Calculated properties

| Formula | Space group | System | Method | Result | observed |
|---|---|---|---|---|---|
| Bi2O2Se (bismuth oxyselenide) | C2/c | (100)-oriented surface, 12.4 Å thick film | HISS+SOC | calculated minimum vertical band gap 2.269 eV | - |
| scheelite scandium vanadate | - | (001)-oriented surface, 10.6 Å thick film | DFT (PBEsol) | calculated minimum vertical band gap 2.423 eV | bulk ScVO4 (I41/amd): optical gap 3.49 eV (77 K, lowest band of the luminescence excitation spectrum) |
| lithium azide (LiN3) | C2/m | (010)-oriented surface, 6.6 Å thick film | HISS | calculated minimum vertical band gap 6.131 eV | - |
| TiGeO4 | C2/m | (100)-oriented surface, 4.7 Å thick film | HSE12s | calculated minimum vertical band gap 4.120 eV | - |
| CaScAuTe3 | P21/m | (110)-oriented surface, 10.9 Å thick film | hybrid DFT (HSE06) | calculated minimum vertical band gap 1.542 eV | - |
| SnPt2O6 | C2/m | two-dimensional crystal, layer number N = 1 | HISS+SOC | calculated minimum vertical band gap 4.727 eV; harmonic mean of the directional hole effective masses 2.235 m_0 | - |
| RbCdInCl6 | P312 | (11-20)-oriented surface, 10.0 Å thick film | DFT (PBEsol) | calculated minimum vertical band gap 3.202 eV | - |
| CsScGeBr6 | P312 | (11-20) surface, 7.0 Å film | SG4 | calculated minimum vertical band gap 3.092 eV | - |